DFT results

According to CHGNet 0.3.0 (machine-learned potential), α-Ti in P63/mmc (at 3 GPa) has a mean atomic volume of 16.8 A^3/atom. In experiments on Ti (P63/mmc) at ambient pressure, the volume is 17.66 Å³/atom (diffraction).
According to DFT-HSE06, InAl$_2$P$_2$As in I$\bar{4}$m2 (in the GaAl$_2$P$_2$As lattice) has a computed lowest direct band-gap energy E$_{dir}$ of 2.458 eV.